MACE-MPA-0 (machine-learned potential) gives Ta3PbS6 in P6_3/mcm a wavenumber of the lowest-lying optical phonon at the Brillouin zone centre (negative if imaginary) of 25.76 cm⁻¹.

PBEsol predicts that MoSi2 in Fm-3m has a cell volume per atom of 16 Å3/atom. As measured, MoSi2 (I4/mmm) has a volume of 13.42 Å³/atom (diffraction).

r2SCAN predicts that Rb2LiNi3F12 in C2/m has a net magnetic moment μ of 0.1 μB per atom.

HSE06 predicts that a nanosheet of Sn3MgO4 (+0.75% in-plane biaxial strain) has a theoretical bandgap of 3.5 eV.